Computed values

At the PET-MAD-S 1.6 (machine-learned potential) level, PtSnZr<sub>2</sub>S<sub>8</sub> [C2/m, monoclinic] shows a shear modulus (Hill average) of 25.68 GPa, a Young's modulus (Hill average) of 64.54 GPa and a highest zone-centre vibration of the computed cell of 348.9 cm⁻¹.
At the Stillinger-Weber (force field) level, ZnCd<sub>2</sub>Te<sub>3</sub> [Pm, monoclinic] shows a shear modulus (Hill average) of 20.38 GPa, a Young's modulus (Hill average) of 53.31 GPa, a highest zone-centre vibration of the computed cell of 260.2 cm⁻¹, a Poisson's ratio (Hill average) of 0.308, a longitudinal speed of sound in a polycrystal of 3.551 km/s and a transverse speed of sound in a polycrystal of 1.871 km/s.
At the PET-MAD-S 1.6+D3(BJ) (machine-learned potential) level, BiSbI6 [R3] shows a shear modulus (Hill average) of 7.19 GPa, a Young's modulus (Hill average) of 17.85 GPa, a highest zone-centre vibration of the computed cell of 154.1 cm⁻¹, an energy of mixing from BiI3 and SbI3 in the R-3 structure of -0.603 meV/atom and a Poisson's ratio (Hill average) of 0.241.
According to PET-OMAD-S (machine-learned potential), Ti2CN [P4/mmm] has a shear modulus (Hill average) of 176.7 GPa, a Young's modulus (Hill average) of 432.0 GPa, an energy of mixing from TiN and TiC in the Fm-3m structure of -48.02 meV/atom, a Poisson's ratio (Hill average) of 0.222, a longitudinal speed of sound in a polycrystal of 9.669 km/s and a transverse speed of sound in a polycrystal of 5.778 km/s. As measured, Ti2CN (alloy, Fm-3m) has a Young's modulus of 430 GPa (sound velocity) and a Poisson's ratio of 0.17 (sound velocity).